Compound; Symmetry; measured; Theory; Result
TlGeP; P3m1; -; PBEsol; "single-crystal elastic constant C33 121.6 GPa; single-crystal elastic constant C44 27.56 GPa; Poisson's ratio νH in the Hill approximation 0.268; polycrystalline longitudinal sound velocity 3.835 km/s; isotropic aggregate VS 2.160 km/s; Debye temperature from elastic constants 242.4 K"
Y2Zn; P4/mmm; -; PBEsol; "single-crystal elastic constant C33 72.07 GPa; single-crystal elastic constant C44 37.65 GPa; direction-averaged Drude plasma frequency 2.808 eV; in-plane Drude plasma frequency 3.090 eV; ħω_p,c 2.134 eV; product of resistivity and electron mean free path, averaged over directions 17.09 10⁻¹⁶ Ω m²"
ScCaAgF6; P3; -; r²SCAN; "single-crystal elastic constant C33 165.9 GPa; single-crystal elastic constant C44 49.67 GPa; Poisson's ratio νH in the Hill approximation 0.330; polycrystalline longitudinal sound velocity 5.781 km/s; isotropic aggregate VS 2.910 km/s; Debye temperature from elastic constants 428.2 K"
ZrTi2Ni3Si3; P3m1; -; PBEsol; "single-crystal elastic constant C33 292.9 GPa; single-crystal elastic constant C44 92.54 GPa; Poisson's ratio νH in the Hill approximation 0.259; polycrystalline longitudinal sound velocity 7.220 km/s; isotropic aggregate VS 4.115 km/s; Debye temperature from elastic constants 556.5 K"
In2ZnLa3; P4/mmm; -; HSE06; "single-crystal elastic constant C33 69.09 GPa; single-crystal elastic constant C44 42.52 GPa; Poisson's ratio νH in the Hill approximation 0.254; polycrystalline longitudinal sound velocity 3.623 km/s; isotropic aggregate VS 2.080 km/s; Debye temperature from elastic constants 222.2 K"
SrCsH2F; P4/mmm; -; PBEsol; "single-crystal elastic constant C33 96.69 GPa; single-crystal elastic constant C44 14.31 GPa; Poisson's ratio νH in the Hill approximation 0.230; polycrystalline longitudinal sound velocity 3.687 km/s; isotropic aggregate VS 2.183 km/s; Debye temperature from elastic constants 257.9 K"
SrPt2As2; I4/mmm; -; PBEsol; "single-crystal elastic constant C33 157.5 GPa; single-crystal elastic constant C44 28.92 GPa; direction-averaged Drude plasma frequency 4.772 eV; in-plane Drude plasma frequency 5.259 eV; product of resistivity and electron mean free path, averaged over directions 15.35 10⁻¹⁶ Ω m²; resistivity–mean free path product in the basal plane 13.09 10⁻¹⁶ Ω m²"
B4P2AsSb; R3m; -; PBEsol; "single-crystal elastic constant C33 347.9 GPa; single-crystal elastic constant C44 111.5 GPa; Poisson's ratio νH in the Hill approximation 0.158; HV (empirical estimate) 18.78 GPa; polycrystalline longitudinal sound velocity 8.138 km/s; isotropic aggregate VS 5.185 km/s"
BeCaSbH; P3m1; -; PBEsol; "single-crystal elastic constant C33 82.83 GPa; single-crystal elastic constant C44 40.58 GPa; Poisson's ratio νH in the Hill approximation 0.193; polycrystalline longitudinal sound velocity 5.169 km/s; isotropic aggregate VS 3.189 km/s; Debye temperature from elastic constants 410.0 K"
In3Ba2Ge; R-3m; -; HSE06; "single-crystal elastic constant C33 59.85 GPa; single-crystal elastic constant C44 27.90 GPa; Poisson's ratio νH in the Hill approximation 0.212; polycrystalline longitudinal sound velocity 3.364 km/s; isotropic aggregate VS 2.034 km/s; Debye temperature from elastic constants 216.7 K"
PdHfHg; P4/nmm; -; PBEsol; "single-crystal elastic constant C33 127.8 GPa; single-crystal elastic constant C44 36.07 GPa; Poisson's ratio νH in the Hill approximation 0.354; polycrystalline longitudinal sound velocity 3.350 km/s; isotropic aggregate VS 1.593 km/s; Debye temperature from elastic constants 201.0 K"
BaCo2Si2; I4/mmm; -; HSE06; "single-crystal elastic constant C33 90.04 GPa; single-crystal elastic constant C44 57.94 GPa; Poisson's ratio νH in the Hill approximation 0.191; polycrystalline longitudinal sound velocity 5.302 km/s; isotropic aggregate VS 3.276 km/s; Debye temperature from elastic constants 407.6 K"
Ba2OTe; P4/nmm; Debye temperature 158 K (calorimetric, T^3 term of heat capacity); PBEsol; "single-crystal elastic constant C33 75.61 GPa; single-crystal elastic constant C44 10.38 GPa; Poisson's ratio νH in the Hill approximation 0.314; polycrystalline longitudinal sound velocity 3.316 km/s; isotropic aggregate VS 1.728 km/s; Debye temperature from elastic constants 183.4 K"
Zn2CaBaGe2; P-3m1; -; HSE06; "single-crystal elastic constant C33 58.30 GPa; single-crystal elastic constant C44 36.28 GPa; Poisson's ratio νH in the Hill approximation 0.182; polycrystalline longitudinal sound velocity 4.410 km/s; isotropic aggregate VS 2.749 km/s; Debye temperature from elastic constants 309.6 K"
CuCsC2; P4/mmm; -; rev-vdW-DF2; "single-crystal elastic constant C33 270.7 GPa; single-crystal elastic constant C44 0.96 GPa; Poisson's ratio νH in the Hill approximation 0.304"
K3SbS3; R3m; -; PBEsol; "single-crystal elastic constant C33 40.68 GPa; single-crystal elastic constant C44 8.23 GPa; Poisson's ratio νH in the Hill approximation 0.370; polycrystalline longitudinal sound velocity 2.765 km/s; isotropic aggregate VS 1.256 km/s; Debye temperature from elastic constants 136.5 K"
Cu2Mg2Ca; I4/mmm; -; PBEsol; "single-crystal elastic constant C33 85.33 GPa; single-crystal elastic constant C44 23.50 GPa; Poisson's ratio νH in the Hill approximation 0.316; polycrystalline longitudinal sound velocity 4.748 km/s; isotropic aggregate VS 2.463 km/s; Debye temperature from elastic constants 302.1 K"
PtAl4Si; P4/mmm; -; PBEsol; "single-crystal elastic constant C33 142.5 GPa; single-crystal elastic constant C44 79.14 GPa; Poisson's ratio νH in the Hill approximation 0.310; polycrystalline longitudinal sound velocity 5.716 km/s; isotropic aggregate VS 3.001 km/s; Debye temperature from elastic constants 386.0 K"
V3W2; I4/mmm; -; PBEsol; "single-crystal elastic constant C33 364.0 GPa; single-crystal elastic constant C44 33.34 GPa; Poisson's ratio νH in the Hill approximation 0.403; polycrystalline longitudinal sound velocity 5.027 km/s; isotropic aggregate VS 2.025 km/s; Debye temperature from elastic constants 283.7 K"
MgGa2Te4; P-42m; -; PBEsol; "single-crystal elastic constant C33 37.84 GPa; single-crystal elastic constant C44 16.69 GPa; Poisson's ratio νH in the Hill approximation 0.297; polycrystalline longitudinal sound velocity 3.179 km/s; isotropic aggregate VS 1.707 km/s; Debye temperature from elastic constants 179.8 K"
TaWSe2Te2; P-6m2; -; optB88-vdW; "single-crystal elastic constant C33 48.19 GPa; single-crystal elastic constant C44 10.85 GPa; Poisson's ratio νH in the Hill approximation 0.286"
CaSrO2; I41/amd; -; optB88-vdW; "single-crystal elastic constant C33 210.8 GPa; single-crystal elastic constant C44 65.64 GPa; Poisson's ratio νH in the Hill approximation 0.224; polycrystalline longitudinal sound velocity 6.796 km/s; isotropic aggregate VS 4.055 km/s; Debye temperature from elastic constants 533.9 K"
Ga2AlBSb4; R3m; -; PBEsol; "single-crystal elastic constant C33 129.3 GPa; single-crystal elastic constant C44 30.49 GPa; Poisson's ratio νH in the Hill approximation 0.260; HV (empirical estimate) 5.110 GPa; polycrystalline longitudinal sound velocity 4.431 km/s; isotropic aggregate VS 2.523 km/s"
Co2HfB2; I4/mmm; -; PBEsol; "single-crystal elastic constant C33 439.1 GPa; single-crystal elastic constant C44 204.1 GPa; Poisson's ratio νH in the Hill approximation 0.226; polycrystalline longitudinal sound velocity 6.887 km/s; isotropic aggregate VS 4.096 km/s; Debye temperature from elastic constants 628.9 K"